First-principles data

compound; space group; case; functional; remark; result; experimental value
AlPSe4; I-4; -; r²SCAN; -; cell volume per atom 27 Å³ per atom; -
CuBS2; Pna2_1, #33; -; r²SCAN; -; r2SCAN electronic dielectric constant 7.73; -
cesium potassium bromide (CsK8Br); P3m1, #156; (10-10) face; r2SCAN+rVV10; -; surface formation energy 0.1 J m⁻²; -
SrSbO2I; Cmcm, #63; (010) face; r2SCAN+rVV10; -; surface formation energy 0.4 J m⁻²; -
NdOCl; P4/nmm, #129; (001) face; r²SCAN; 4f levels left out; IP 7.5 eV; -
CoNi2; P-3m1; -; r²SCAN; -; "modulus of rigidity (G) 104 GPa; Young's modulus 270 GPa"; -
magnesium zinc selenide (Mg13ZnSe14); P3m1, #156; (10-19) face; r2SCAN+rVV10; may be polar; surface formation energy 0.6 J m⁻²; -
sodium palladium platinum selenide (Na2Pd3PtSe6); P-3m1, #164; -; r2SCAN+rVV10; -; "ρ 6.48 g/cm³; E_hull (compound itself excluded from the hull) 10 meV/atom; cohesion energy 3.76 eV atom⁻¹"; -
iron tungsten oxide (Fe4WO9); P-1, #2; -; HSE06, on the structure from r2SCAN+U, of the electrons alone, at long wavelengths; -; "refractive index (RI) 2.447; Δn 0.077"; -
Cs2SnBr2F2; Pnma, #62; -; r2SCAN+rVV10; -; bulk modulus B 15 GPa; -
HgIn2S4; R-3m; -; HSE06+D3; -; ΔE_f -0.5 eV atom⁻¹; -
WB6O12; R-3, #148; -; HSE06; -; theoretical electronic band gap 5.0 eV; -
Nb6C5H; C2/m, #12; -; r²SCAN; -; "ρ 7.64 g/cm³; E_hull (compound itself excluded from the hull) 10 meV/atom; cohesion energy 7.22 eV atom⁻¹; DOS at the Fermi level 0.35 per eV per atom"; -
ThIrSb3; Pbcm; (111) surface; r²SCAN; -; surface formation energy 0.9 J m⁻²; -
ordered Ge0.9375Si0.0625; F-43m, #216; -; r²SCAN; -; net magnetic moment μ 0.0 Bohr magnetons per atom; -
Nb-Al-Sn compound Nb5AlSn2; I4/mcm, #140; -; r2SCAN+rVV10; -; cell volume per atom 18 Å³ per atom; -
ZrNbO3N; P2_1/c, #14; -; HSE06; -; low-frequency dielectric constant 24; -
LaSm3O4Te2; P4mm; -; HSE06; -; ΔE_f -3.1 eV atom⁻¹; -
palladium zinc arsenide (PdZnAs); F-43m, #216; -; linear response in PBEsol; -; EPC constant λ 1.12; -
Fr4SF2; Cmmm, #65; -; r2SCAN+rVV10; -; bulk modulus B 17 GPa; -
Lu3Ga5O12 garnet; -; -; HSE06; -; theoretical direct band gap 5.21 eV; optical gap 5.53 eV (295 K, absorption onset)
tungsten oxide (W3O8); Pbam, #55; -; r2SCAN, for the best-conducting or the mean polarisation; -; energy of the first plasmon for the polarisation of highest conductivity or averaged over polarisations 2.17 eV; -
Ag3NSeO3; R3c, #161; -; r2SCAN's bands fitted to HSE06's (with spin-orbit coupling); -; HSE06+SOC band gap of the bands used 2.03 eV; -
MgAl2SiN4; Pmn2_1, #31; -; DD-r2SCANH; -; offset of the lowest direct gap above the band gap computed with DD-r²SCANH 0.14 eV; -
BN; Imm2, #44; -; r²SCAN; -; net magnetic moment μ 0.0 Bohr magnetons per atom; -
Ba3LaLu2ScO9; R3, #146; -; HSE06; -; theoretical electronic band gap 4.6 eV; -
BaScHfSbS6; Pc, #7; -; HSEsol; -; "theoretical direct band gap 2.24 eV; ρ 4.74 g/cm³"; -
NaZn9Ga2; I41/amd; (101) surface; r²SCAN; -; surface formation energy 0.8 J m⁻²; -
B3AsSe2; R3m, #160; -; optB88-vdW; -; net magnetic moment μ 0.0 Bohr magnetons per atom; -
CsCl-type LuCu; -; wavelength: 555, thickness: 10; PBEsol; -; "lowest principal plasma energy 5.52 eV; second-highest principal plasma energy divided by the highest 1; reflectivity at 555 nm 43 %; localised surface plasmon Q factor (−ε_1/ε_2) for 555 nm light 0.22; lightness in CIE L*a*b* colour space 73; CIE a* 11"; -
bismuth platinum oxide (Bi3Pt3O11); Pn-3, #201; -; r²SCAN; -; bulk modulus B 161 GPa; -
CaAlTiN3; Cc; (100) surface; PBEsol; may be polar; surface formation energy 1.7 J m⁻²; -